compound, space group, method, result, measured
B1 LiCl, -, vdW-DF3-opt2, "sound velocity, longitudinal 5.64 km/s; transverse sound velocity 3.38 km/s; θ_D 438 K", "longitudinal speed of sound 5.26 km/s (298 K), transverse speed of sound 3.052 km/s (rock salt, 295 K, Hill average of measured single-crystal constants, ultrasonic pulse), Debye temperature 422 K"
Ru3Sn7, "Im-3m, no. 229", revPBE+D3, volume per atom 20.3 Å³/atom, "volume 20.46 Å³/atom (293 K, diffraction)"